Calculated properties

Zr4TlC3 (P63/mmc), (10-10) surface by r2SCAN -> vacuum work function 3.5 eV
GaAs (F-43m), temperature: 300, grain: 20 by Boltzmann equation in PET-MAD, on a structure that the potential relaxed and DFT didn't -> relative weight of the Wigner coherence term in κ_lat at 300 K (BTE with an ML interatomic potential) 0.55 %, 4-phonon scattering normalised by total scattering for heat-transporting modes at 300 K (phonon Boltzmann equation, MLFF) 12.4 %, phonon mean free path at 50% cumulative lattice thermal conductivity at 300 K (BTE, machine-learning potential) 141.4 nm, lattice contribution to the a-axis thermal conductivity at 300 K (MLFF + BTE) 36.39 W m-1 K-1, BTE-calculated LTC along the b axis at 300 K using a machine-learning force field (MLFF) 36.39 W m-1 K-1, c-axis lattice thermal conductivity at 300 K from the Boltzmann transport equation with a machine-learned potential 36.39 W m-1 K-1 [experiment: thermal conductivity = 0.46 W/(cm K), or 46 W/(m K) (300 K), thermal conductivity = 0.46 W/(cm K) (high resistivity)]
ordered CdTe0.8Se0.2 (P3m1) by r2SCAN+rVV10 -> compression modulus 44 GPa
ramsdellite TiO2 by r2SCAN+rVV10 -> compression modulus 91 GPa [experiment: bulk modulus = 309 GPa (quasi-hydrostatic compression in a laser-heated diamond anvil cell)]
wurtzite BeO by Kwant, on bands from HSE06 with spin-orbit coupling (remark: or more) -> zero-bias specific tunnel resistance 5 log₁₀ of Ω cm²
CaCu2S2 (P-3m1) by perturbation theory (r2SCAN) -> clamped-ion permittivity ε_∞ used for AMSET transport calculations 7.4
Mg3Al14O24 (Cm) by HSE06 -> calculated bandgap energy 6.4 eV
Y2Ge (P-62m) by PBEsol -> G 38 GPa, elastic modulus 96 GPa
Al2Ti6O (Fm-3m) by r2SCAN -> total magnetic moment per atom 0.0 Bohr magnetons per atom
Mo2Ti2C3 (C2/m), (201) face by PBEsol -> surface energy 2.6 J/m^2
AlMnNi2 (Fm-3m), (111) face by r2SCAN -> surface energy 2.2 J/m^2
TiZnF6 (R-3) by r2SCAN -> cell volume per atom 13 Å3/atom
Lu4Ru7Ge6 (Im-3m) by r2SCAN -> ratio of the second-largest to the largest principal plasma energy 1, flat-surface solar absorptance 46 %, visible light transmission (VLT) at 10 nm film thickness 22 %, Q_LSP (−ε′/ε″) at 300 nm 0.00, power reflection coefficient at 300 nm 39 %, polarization-dependent reflectance difference (300 nm) 0 points
Zn2CuF5 (Cmcm) by r2SCAN0 -> calculated bandgap energy 3.2 eV
BiCa4I5 (C2/m), temperature: 300 by Boltzmann equation in the hybrid HSE06 -> average lattice thermal conductivity at 300 K from the Boltzmann transport equation (HSE06) 0.80 W m-1 K-1, min. principal κ_L (300 K, BTE, HSE06) 0.42 W m-1 K-1, HSE06 Boltzmann-transport lattice thermal conductivity anisotropy (highest/lowest direction) at 300 K 3.09, mode-averaged relative phonon linewidth ⟨Γ/ω⟩ (HSE06 + BTE, 300 K) 4.57 %, HSE06 BTE fraction of phonon thermal conductivity arising from intermode tunneling at 300 K 13.61 %
LiLuS2 (R-3m) by r2SCAN -> enthalpy of formation -2.1 eV per atom